PBE+D3 predicts that GaAlP2 in P3m1 has an average electron effective mass of 0.36 mₑ.

DFT (PBEsol) predicts that TiSiC2 in P3m1 (remark: doubtful) has an ε(0) of 23.3.

rev-vdW-DF2 gives NbMoSe2Te2 in P-6m2 (under biaxial strain of +2% in the (0001) plane, other dimensions fixed) a mean nearest-neighbour distance of 2.685 Å, a minimum first-shell distance around Mo of 2.736 Å and a maximum first-shell Mo–neighbour separation r_max of 2.736 Å.

DFT (PBEsol) gives LiZnNbO4 in P4122 (+0.8% uniaxial strain along [001]) a volume per atom of 11.0 Å^3/atom. In the lab, unstrained LiZnNbO4 (P4322) shows a volume of 11.09 Å³/atom (diffraction).

r2SCAN meta-GGA gives tetragonal PbVO3 ((001) in-plane biaxial strain of +2.25%) a volume per atom of 13.5 Å^3/atom. As measured, unstrained PbVO3 (P4mm) has a volume of 13.49 Å³/atom (293 K, diffraction).

r2SCAN meta-GGA gives RhCu2Al6 in C2/m a volume per atom of 16.4 Å^3/atom.

DFT (PBE) predicts that ilmenite magnesium metastannate has an average electron effective mass of 0.30 mₑ.

DFT (PBEsol) gives iron(III) phosphide in Pnma (fixed FeAs cell) a maximum spin magnetic moment on a single atom of 1.000 Bohr magnetons. Experimentally, unstrained FeP (MnP-type orthorhombic, helimagnetic, Pnma) has an ordered moment of 0.37 μB (for Fe, neutron diffraction).

DFT-LDA gives ZrSiGe2 in P3m1 a volume per atom of 24.7 Å^3/atom.

DFT (PBE) gives MgZn3SnO6 in R3m (+1% uniaxial strain along [1-100]) (remark: doubtful: the gap is so narrow that the bands may be inverted) a hole conductivity effective mass (directional harmonic mean) of 0.458 mₑ.

MS2 gives W3ReO12 in Cm (pressurized to 5 GPa) a volume per atom of 13.5 Å^3/atom.

Tersoff (force field) gives elemental silicon in Ia-3 a transverse acoustic velocity vT in polycrystalline form of 4.051 km s⁻¹ and an elastic-constant Debye temperature TD of 511.6 K. As measured, it has a Debye temperature of 517 K (polycrystal, calorimetric, low-temperature heat capacity). As measured, Si (Fd-3m) has a transverse speed of sound of 5420 m/s (average value).

PET-OMat-S (machine-learned potential) gives RbKLu2S4 in C2/m a ΔEf of -1.86 eV per atom.

DFT (PBEsol) predicts that NaScO2 in I4_1/amd (pressurized to 3 GPa) has a lattice parameter a of 4.361 Å, a lattice parameter c of 9.238 Å, a crystal density of 3.778 g/cm³, a mean nearest-neighbour distance of 2.105 Å, a minimum first-shell distance around O of 2.076 Å and a maximum first-shell O–neighbour separation r_max of 2.193 Å.

DFT-LDA gives Pb2SbVO6 in Amm2 (on the lattice of Pb2SbNbO6) a theoretical Eg^dir of 0.244 eV.

DFT (PBE) predicts that an isolated sheet of Sc4S3Se3 has a CBM depth below vacuum of 4.99 eV.